YMn4Al8 (I4/mmm): calculated and measured properties

### Lattice constant c
| source | value | notes |
|---|---|---|
| DFT-PBE | 5.031 Å | calculated |
| DFT (r2SCAN) | 4.878 Å | calculated |
| measured | 5.12 Å | tetragonal I4/mmm, powder XRD |

### Lattice constant a
| source | value | notes |
|---|---|---|
| DFT-PBE | 8.833 Å | calculated |
| DFT (r2SCAN) | 8.752 Å | calculated |
| measured | 8.86 Å | tetragonal I4/mmm, powder XRD |